DFT results

At the HSE06 level, Na substituting for Mg in Ba2MgAl2As4 (P-1) (1 in 4) shows a calculated largest spacing between adjacent energy levels near the Fermi level of 0.595 eV and a calculated electronic gap between occupied and empty levels of 0.000 eV.
At the r²SCAN+SOC level, a (101)-oriented Ti₃Sb surface (I4/mcm) (film thickness 7.0 Å) shows a density of electronic states g(E) within roughly 0.2 eV on either side of the Fermi level of 1.077 states/eV per atom.
At the LDA level, an In atom occupying a Mg lattice site (InMg) in CuMgCa (Pbcm) (site fraction 1/8) (remark: doubtful: it includes the strain energy of another functional's geometry) shows a substitution energy of -0.80 eV.
According to SOGGA, the (100) surface of U2Pd2In (P4/mbm) (3.7 Å film) (remark: doubtful: it includes the strain energy of another functional's geometry) has a surface energy of 1.68 J m⁻².
According to HSE06, BiTaO4 (P-1) has a calculated largest spacing between adjacent energy levels near the Fermi level of 4.252 eV and a calculated electronic gap between occupied and empty levels of 4.252 eV. As measured, it has a band gap of 3.06 eV (powder, UV-vis diffuse reflectance).
According to HSE06, the (010) surface of MnPt2Zn8 (Immm) (3.5 Å film) (remark: not the ground state) has a calculated band-gap energy of 0.00 eV.
According to PBEsol, a neutral Rh antisite on the Ga site (RhGa) (8-fold site) in Ga₃Rh₄Cr (R3̄m) (32-site supercell) has a density of electronic states g(E) within roughly 0.4 eV on either side of the Fermi level of 0.721 states/eV per atom, an electron spin polarization in an energy window around EF of 44.44 %, a net spin magnetization integrated over the cell of 12.24 μ_B and a maximum site-projected spin moment of 2.681 μ_B.
According to PBEsol, a neutral Ce vacancy in CeNi2Al3 (P6/mmm) (36-atom cell) has a density of electronic states g(E) within roughly 0.4 eV on either side of the Fermi level of 1.449 states/eV per atom.
At the HSE06 level, a neutral Si vacancy (next to 1 Mo, 3 Si and 8 Ti) in Ti4MoSi3 (Cmmm) (32-atom cell, from the pure elements) (remark: doubtful: it includes the strain energy of another functional's geometry) shows an E_form of 2.30 eV.
At the PBEsol level, an Ag atom occupying a Ni lattice site (AgNi) in Ni₂ZrSi₂ (I4/mmm) (site fraction 1/10) shows a substitution energy of 1.93 eV.
According to r2SCAN, Cu₅Rh (Cmmm) has a density of electronic states g(E) within roughly 0.2 eV on either side of the Fermi level of 0.460 states/eV per atom.
At the r2SCAN level, a (100)-oriented AlPd₂ surface (Pnma) (film thickness 10.8 Å) shows a work function Φ of 4.28 eV.
At the PBEsol level, a (101)-oriented AlFe₂B₂ surface (P4/mbm) (film thickness 8.8 Å) shows a density of electronic states g(E) within roughly 0.2 eV on either side of the Fermi level of 0.524 states/eV per atom, an electron spin polarization in an energy window around EF of 21.76 % and a maximum site-projected spin moment of 1.120 μ_B.
At the SevenNet-0 (machine-learned potential) level, RbK3C4O4 (Amm2) shows a volume of 20.4 Å³ per atom.
At the r²SCAN+rVV10 level, Zn₃Ni₂PtZr₃ (P6̄2m) shows a calculated band-gap energy of 0.00 eV.
According to PBEsol+SOC, a (100)-oriented Al₂Pt₂Ba surface (P4/nmm) (film thickness 11.1 Å) has a density of electronic states g(E) within roughly 0.2 eV on either side of the Fermi level of 0.533 states/eV per atom.
According to PBEsol, a (100)-oriented film of Sc₃SiN (approximately 9 Å thick, indexed in the ordered unit cell, with Ga on the outermost Sc sites) has a calculated band-gap energy of 0.00 eV.
According to PBEsol, S substituting for Se (3-fold site) in Cr4SbSe8 (R-3m) (1 in 16) has an a-axis lattice constant of 7.124 angstrom, a cell parameter along the c axis of 19.85 angstrom, an average distance from the impurity site to the 3 nearest atoms of 2.352 angstrom and a ΔV_atom/V_atom of -0.275 %.
At the r2SCAN level, GaPd₃Pt₁₂ (P4/mmm) shows an a-axis lattice constant of 3.927 angstrom and a cell parameter along the c axis of 15.67 angstrom.
At the BEEF-vdW level, S substituting for O (3-fold site) in Zn2SnO4 (Cmmm) (1 in 16) (remark: doubtful: it includes the strain energy of another functional's geometry) shows a substitution energy of 2.79 eV.
According to PBEsol, RbK5As2 (P3m1) has a wavenumber of the lowest-lying optical phonon at the Brillouin zone centre (negative if imaginary) of 43.31 cm^-1.
At the PBEsol level, RbO₈ (C2/m) (remark: without LO-TO splitting) shows an ω_max(Γ) of 1483 cm^-1.
At the rMS-RPBEl level, a (110)-oriented Co₅Rh₄ surface (I4/mmm) (film thickness 10.8 Å) (remark: doubtful: it includes the strain energy of another functional's geometry) shows a surface energy of 2.13 J m⁻².
According to r²SCAN-L, TiSe (P-6m2) has a density of electronic states g(E) within roughly 0.2 eV on either side of the Fermi level of 0.214 states/eV per atom and an average band velocity magnitude at EF of 2.193 10⁵ m/s.
At the PET-OMat-S (machine-learned potential) level, a neutral Ar interstitial defect (Arᵢ) in Zn₄Pt₂La (P4₂/mnm) (28-atom host supercell, chemical potentials taken from the elemental phases) shows an E_form of 4.58 eV.
According to r²SCAN+SOC, K2ZrTaO6 (Fm-3m) has a density of electronic states g(E) within roughly 0.4 eV on either side of the Fermi level of 0.479 states/eV per atom.
At the AM05 level, a (101̄0)-oriented Ag₅Se surface (P6̄2m) (film thickness 4.4 Å) shows a calculated band-gap energy of 0.00 eV.
According to HSEsol, a (100)-oriented Ga₅N₂P₃ surface (Imm2) (film thickness 7.1 Å) (remark: doubtful: it includes the strain energy of another functional's geometry) has a surface energy of 0.82 J m⁻².
At the HSE06 level, a (100)-oriented film of GaAu₄Hf (approximately 7 Å in thickness, {110}-oriented in the parent tetragonal frame, nickel in place of the outermost gold) shows a work function Φ of 4.07 eV.
According to PET-OMat-S+D3(BJ) (machine-learned potential), Ba6Au3AsP2 (Immm) has an arithmetic mean of the Voigt and Reuss shear moduli of 21.53 GPa, an E_VRH of 54.63 GPa, a highest Gamma-point phonon wavenumber of the calculated cell of 168.9 cm^-1, a formation energy referenced to the Fm3̄m phases of Ba₂AuP and Ba₂AuAs of -0.426 meV atom⁻¹, a Poisson's ratio (Voigt–Reuss–Hill average) of 0.269 and a vL (polycrystal) of 3.103 km/s.
At the MS-PBEl level, inverse Heusler CoMn₂Ge (remark: doubtful) shows a magnetic moment of 0.75 μB per atom. Experimentally, it has a saturation moment per atom of 0.7475 μB (polycrystal, 5 K, SQUID).
At the r2SCAN level, Pt substituting for Ir (14-fold site) in RuIr2NiAl4 (P4mm) (1 in 8) shows a substitution energy of 0.29 eV.